In2AlGaAs2Sb2 (space group Pm) / DFT-r2SCAN / volume 28.6 Å³/atom
Mg₂Si₃ (space group No. 58) / rev-vdW-DF2 (remark: doubtful: the cell isn't fully relaxed) / volume 19.8 Å³/atom
BGe₂P (space group No. 122) / DFT-r2SCAN / volume 16.8 Å³/atom
carbon dioxide (space group No. 62), at 3 GPa / HSE06+D3 / volume 12.3 Å³/atom; vs measured: CO2 (Pa-3) at ambient pressure: volume = 14.82 Å³/atom (150 K, diffraction)